Computed values

At the DFT (PBEsol) level, Ti2Ir2Co2CdGa (P-4m2, no. 115) shows a mean atomic volume of 13.7 Å3/atom.
According to MACE-MPA-0 (machine-learned potential), MoGa (I41/amd, no. 141) has a mean atomic volume of 15.1 Å3/atom.
According to MACE-MPA-0+D3(BJ) (machine-learned potential), SrCaAs4O8 (Cm, no. 8) has a mean atomic volume of 16.5 Å3/atom.
At the PET-OMAD-S (machine-learned potential) level, low-temperature monoclinic BaBiO3 (P21/c) (+3% biaxial strain in the (001) plane) shows a mean atomic volume of 17.1 Å3/atom. In the lab, unstrained BaBiO3 (P21/c) shows a volume of 16.36 Å³/atom (diffraction).